First-principles data

Crystal; Space group; System; Functional; Remark; Result; experiment
AlFe2Hf; Pm-3m, #221; -; GGA-PBEsol; -; "density 9.997 g/cm³; mean distance to the nearest neighbour 2.534 Å; lattice constant a 5.951 Å"; -
Mn4Co2SnSi; P-4m2; -; GGA-PBEsol; doubtful; "density 8.528 g/cm³; mean distance to the nearest neighbour 2.442 Å; lattice constant a 4.010 Å; lattice constant c 5.864 Å; mean distance from the Sn site to its 8 nearest neighbours 2.566 Å"; -
BaRu2Ga5; Immm; -; r²SCAN; doubtful; density 6.809 g/cm³; -
In4LuPt2Y; Amm2, #38; -; r²SCAN; -; "density 10.65 g/cm³; mean distance to the nearest neighbour 2.809 Å; lattice constant a 7.587 Å; lattice constant b 4.388 Å; lattice constant c 10.43 Å; mean distance from the Pt site to its 9 nearest neighbours 2.877 Å"; -
Rh2Si2Y; I4/mmm, #139; -; GGA-PBEsol; -; "density 7.300 g/cm³; mean distance to the nearest neighbour 2.517 Å; lattice constant a 4.010 Å; lattice constant c 9.927 Å; mean distance from the Y site to its 16 nearest neighbours 3.136 Å"; a = 4.018, c = 9.897 Å (powder, X-ray diffraction)
CCr2In; R3m, #160; -; r²SCAN; -; "density 7.778 g/cm³; mean distance to the nearest neighbour 2.189 Å; lattice constant a 2.936 Å; lattice constant c 19.80 Å; mean distance from the In site to its 12 nearest neighbours 2.893 Å"; -
SNF3; Pnma; at 2 GPa; HSE06+D3; -; "density 2.562 g/cm³; mean distance to the nearest neighbour 1.482 Å; shortest distance from N to its first shell of neighbours 1.400 Å; longest distance from N to its first shell of neighbours 1.400 Å"; -
FSSc; Pmmn, #59; -; HSE06+D3; -; "density 2.821 g/cm³; mean distance to the nearest neighbour 2.216 Å; lattice constant a 3.462 Å; lattice constant b 5.068 Å; lattice constant c 6.442 Å; mean distance from the S site to its 4 nearest neighbours 2.569 Å"; -
Eu3SeSnTe3; R3m, #160; -; GGA-PBEsol; -; "density 6.895 g/cm³; mean distance to the nearest neighbour 3.120 Å; lattice constant a 4.445 Å; lattice constant c 43.76 Å; mean distance from the Eu site to its 6 nearest neighbours 3.160 Å"; -
Zn2CdSnO4; Imm2; -; r²SCAN; -; "density 5.475 g/cm³; mean distance to the nearest neighbour 2.048 Å; lattice constant a 5.611 Å; lattice constant b 5.660 Å; lattice constant c 8.134 Å; mean distance from the Zn site to its 4 nearest neighbours 2.011 Å"; -
Hf4SSe9Ti; Cm, #8; -; HSE06+D3; -; "density 6.769 g/cm³; mean distance to the nearest neighbour 2.595 Å; lattice constant a 31.86 Å; lattice constant b 3.692 Å; lattice constant c 6.276 Å; β of the conventional cell 90.03 °"; -
CuMn2Se4; C2/m; -; r²SCAN; -; "density 5.941 g/cm³; mean distance to the nearest neighbour 2.532 Å; lattice constant a 13.22 Å; lattice constant b 3.715 Å; lattice constant c 6.341 Å; β of the conventional cell 118.5 °"; -
CrB-type GaLa; -; -; r²SCAN; -; "density 6.177 g/cm³; mean distance to the nearest neighbour 2.931 Å; lattice constant a 4.599 Å; lattice constant b 11.48 Å; lattice constant c 4.250 Å; mean distance from the Ga site to its 9 nearest neighbours 3.130 Å"; a = 4.493 Å (on the paper's own axes)
CsK3S2; I-42d, #122; -; HSE; -; "density 2.339 g/cm³; mean distance to the nearest neighbour 3.247 Å; lattice constant a 7.648 Å; lattice constant c 15.26 Å"; -
O2PbS2Sr2; C2/m, #12; -; r²SCAN; -; "density 5.409 g/cm³; mean distance to the nearest neighbour 2.373 Å; lattice constant a 12.33 Å; lattice constant b 3.916 Å; lattice constant c 7.131 Å; β of the conventional cell 121.4 °"; -
Li4Sc3Te8Y; C2/m, #12; -; HSE; -; "density 5.042 g/cm³; mean distance to the nearest neighbour 2.928 Å; lattice constant a 13.80 Å; lattice constant b 8.376 Å; lattice constant c 10.00 Å; β of the conventional cell 133.6 °"; -
O6RuSb2Ti; C2/m, #12; -; r²SCAN; -; "density 6.321 g/cm³; mean distance to the nearest neighbour 1.996 Å; lattice constant a 6.139 Å; lattice constant b 5.375 Å; lattice constant c 7.788 Å; β of the conventional cell 92.86 °"; -
wurtzite magnesium monosulfide; P6_3mc, #186; initially wurtzite; r²SCAN; -; "density 2.073 g/cm³; mean distance to the nearest neighbour 2.446 Å; lattice constant a 4.022 Å; lattice constant c 6.446 Å; shortest distance from Mg to another atom 2.446 Å"; MgS (Fm-3m): density 2.66 g/cm³ (calculated from X-ray cell)
Ag2BiIn4S4Sb; C222, #21; -; r²SCAN; -; "density 5.527 g/cm³; mean distance to the nearest neighbour 2.605 Å; lattice constant a 6.162 Å; lattice constant b 17.94 Å; lattice constant c 6.163 Å; mean distance from the S site to its 4 nearest neighbours 2.568 Å"; -
Au5InF8; C2/m; -; HSE; -; "density 7.375 g/cm³; lattice constant a 10.49 Å; lattice constant b 6.956 Å; lattice constant c 7.848 Å; β of the conventional cell 100.3 °; mean distance from the Au site to its 6 nearest neighbours 2.806 Å"; -
vacancy-ordered double perovskite cesium hexabromotellurate(IV); -; +0.75% uniaxial deformation along [001]; HSE; -; "density 4.103 g/cm³; mean distance to the nearest neighbour 2.982 Å; shortest distance from Br to its first shell of neighbours 2.703 Å; longest distance from Br to its first shell of neighbours 2.706 Å"; -
AlCa3N3; Cmcm, #63; -; GGA-PBEsol; -; "density 2.898 g/cm³; mean distance to the nearest neighbour 2.048 Å; lattice constant a 8.517 Å; lattice constant b 10.24 Å; lattice constant c 4.972 Å; mean distance from the Al site to its 3 nearest neighbours 1.851 Å"; AlCa3N3 (monoclinic, P21/c): density 2.993 g/cm³ (single crystal, calculated from X-ray cell)
CoReS4; Cmmm, #65; -; r²SCAN; -; "density 6.202 g/cm³; mean distance to the nearest neighbour 2.268 Å; lattice constant a 7.446 Å; lattice constant b 7.571 Å; lattice constant c 3.546 Å; mean distance from the S site to its 3 nearest neighbours 2.297 Å"; -
Ba4Ga2GeIr4Si; I4mm, #107; -; r²SCAN; -; "density 8.008 g/cm³; mean distance to the nearest neighbour 2.728 Å; lattice constant a 6.074 Å; mean distance from the Ba site to its first shell of neighbours 3.440 Å"; -
Co6MnRu5; Cmmm, #65; -; GGA-PBEsol; -; "density 10.97 g/cm³; mean distance to the nearest neighbour 2.520 Å; lattice constant a 3.579 Å; lattice constant b 10.76 Å; lattice constant c 7.180 Å; mean distance from the Ru site to its 12 nearest neighbours 2.538 Å"; -
AgAlGeO4; I-4, #82; ordering with I-4 symmetry, 33% of pairs unlike; HSE; -; "density 4.430 g/cm³; mean distance to the nearest neighbour 1.814 Å; lattice constant a 5.108 Å; lattice constant c 23.40 Å"; -
Ba2Se4Tc; I4/mmm, #139; -; r²SCAN; -; "density 5.805 g/cm³; mean distance to the nearest neighbour 2.733 Å; lattice constant a 4.846 Å; lattice constant c 16.77 Å; mean distance from the Se site to its first shell of neighbours 2.520 Å"; -
AgHfZr; I4mm, #107; -; r²SCAN; -; "density 10.03 g/cm³; mean distance to the nearest neighbour 2.994 Å"; -
spinel CuRh2S4; Fd-3m, #227; -; GGA-PBEsol; -; "density 5.748 g/cm³; mean distance to the nearest neighbour 2.283 Å; lattice constant a 9.722 Å; mean distance from the Cu site to its 4 nearest neighbours 2.258 Å"; density 5.48 g/cm³ (cuprorhodisite), a = 9.72 Å (spinel)
delafossite CuScO2; R-3m; -; HSE; -; "density 4.563 g/cm³; mean distance to the nearest neighbour 1.903 Å; lattice constant a 3.223 Å; lattice constant c 17.05 Å; mean distance from the Cu site to its 2 nearest neighbours 1.832 Å"; a = 3.216, c = 17.089 Å (3-layer polytype, diffraction)
O4Se2V3; P3m1, #156; -; rVV10; -; "density 5.285 g/cm³; mean distance to the nearest neighbour 2.170 Å; lattice constant a 2.867 Å; lattice constant c 16.54 Å; mean distance from the O site to its 3 nearest neighbours 2.004 Å"; -
Cd2S3Zn; Cc, #9; -; GGA-PBEsol; -; "density 4.696 g/cm³; mean distance to the nearest neighbour 2.390 Å; lattice constant a 6.935 Å; lattice constant b 12.07 Å; lattice constant c 6.912 Å; β of the conventional cell 109.1 °"; -